DFT results

rhombohedral ZrTiN$_2$ (space group No. 166), neutral titanium vacancy (V$_\text{Ti}$), 28-atom simulation cell / DFT (PBE) / density of states within about 0.4 eV of the Fermi level 0.296 states/eV per atom
ZnTe (space group F-43m), (110) surface, 10.7 Å film / HSE06@PBE / electron affinity 3.1 eV [experiment: ZnTe (zincblende, F-43m): electron affinity 3.53 eV]
GeSi3 (space group P2/m) / optB88-vdW / calculated band gap 0.4 eV
In3Ga2AlAs3N3 (space group P3m1) / DFT (r2SCAN) / density of states within about 0.4 eV of the Fermi level 0.099 states/eV per atom
monoclinic Ge$_2$SiN$_4$ (space group No. 11), (010) face, t$_{film}$ = 7.5 Å / HSE06@PBE / ionization potential 6.7 eV
cubic CaMgGe (space group No. 216) / WC / electron effective mass 0.36 m_e
IrCoSi2 (space group P21), (001) surface, 4.6 Å film / DFT (LDA) / work function 4.9 eV
trigonal Cd$_2$SSe (space group No. 156), (11$\bar{2}$0) face, t$_{film}$ = 6.4 Å / DFT (LDA) / calculated smallest direct gap 1.898 eV
tetragonal LaYAl$_2$O$_6$ (space group No. 123) / DFT (PBEsol) / energy of mixing from LaAlO3 and YAlO3 in the Pm-3m structure 3.775 meV/atom
tetragonal Ga$_8$AlInAs$_{10}$ (space group No. 81) / HSE06@PBE / calculated band gap 1.2 eV
orthorhombic AlBPN (space group No. 24) / r²SCAN+D3(BJ) / formation energy -0.6 eV/atom
cubic MgO (space group No. 216), (110) face, t$_{film}$ = 9.8 Å / r²SCAN+D4 / ionization potential 5.8 eV [experiment: MgO (Fm-3m): ionisation energy 6.7 eV (MIES)]
cubic Se (space group No. 221) / LAK / volume 23 Å³/atom [experiment: Se (P21/c): volume 28.47 Å³/atom (173 K, diffraction)]
monoclinic LiMg$_2$Sn (space group No. 8) / PET-OMat-S (machine-learned potential) / volume 22 Å³/atom
rock-salt LuBi, (001) face, t$_{film}$ = 9.3 Å / MACE-MPA-0 (machine-learned potential) / surface energy 0.5 J/m2
monoclinic MoSTe (space group No. 8), 2D sheet, 2-layer slab / r²SCAN+rVV10 / ionization potential 5.1 eV
zinc-blende HgTe, neutral hydrogen at an interstitial site (H$_\text{i}$), 32-atom simulation cell / DFT (PBEsol) / calculated gap between filled and empty levels 0.000 eV
orthorhombic PbSnO$_2$ (space group No. 74), 2D sheet, 1-layer / DFT (LDA) / electron affinity 2.4 eV
rhombohedral Na$_3$YCl$_6$ (space group No. 148), (11$\bar{2}$0) face, t$_{film}$ = 10.5 Å / DFT (PBE) (remark: doubtful: it includes the strain energy of another functional's geometry) / surface energy 0.3 J/m2
triclinic AlIn$_2$Ga$_2$Sb$_5$ (space group No. 1) / DFT (PBEsol) / formation energy -0.1 eV/atom
Mg3P2 (space group Pn-3m), (111) surface, 10.4 Å film / DFT (r2SCAN) / surface energy 0.5 J/m2
alpha-SnO (space group No. 129), 2D sheet, 1-layer / optB88-vdW / ionization potential 5.3 eV [experiment: SnO (P4/nmm): ionisation energy 4.65 eV (film, p-type, measured in air, photoelectron spectroscopy in air)]
orthorhombic KNa$_4$Cl$_5$ (space group No. 71) / PBE0 / calculated widest gap near the Fermi level 7.159 eV / calculated gap between filled and empty levels 7.159 eV
pyrite-type PdSe$_2$ / revPBE / density of states within about 0.4 eV of the Fermi level 0.580 states/eV per atom
monoclinic Li$_2$TaNbO$_6$ (space group No. 5) / MACE-MPA-0 (machine-learned potential) (remark: doubtful: the cell and its end members may not have kept one structure) / energy of mixing from LiNbO3 and LiTaO3 in the C2/m structure -1.624 meV/atom
Nb2CSn MAX phase (space group P63/mmc), N substituting for C, 25% N / DFT (PBEsol) / density of states within about 0.4 eV of the Fermi level 0.514 states/eV per atom
monoclinic GeSi$_5$N$_8$ (space group No. 6), neutral nitrogen vacancy (V$_\text{N}$) (site 3 of 8), 28-atom simulation cell / RPBE+D3 (remark: doubtful) / net spin moment of the cell 0.499 μB / largest spin moment on one atom 0.109 μB
tetragonal KCu$_4$Se$_3$ (space group No. 123), neutral copper vacancy (V$_\text{Cu}$), 32-atom supercell, elemental reference states / DFT (r2SCAN) / formation energy 0.3 eV
monoclinic SiAs$_2$O$_7$ (space group No. 14) / MACE-MPA-0 (machine-learned potential) / bulk modulus 114 GPa
PbSb2O6-type SrSb$_2$O$_6$, (10$\bar{1}$1) face, t$_{film}$ = 14.0 Å / DFT (PBEsol) / electron affinity 4.6 eV
PtNi6 (space group C2/m), (100) surface, 10.0 Å film / DFT (PBE) / magnetic moment 0.6 μB/atom
triclinic Ge$_{11}$Si (space group No. 1), indium substitutional on germanium (In$_\text{Ge}$) (site 3 of 11), 1 of 22 replaced / DFT (PBEsol) (remark: doubtful) / substitution energy 0.7 eV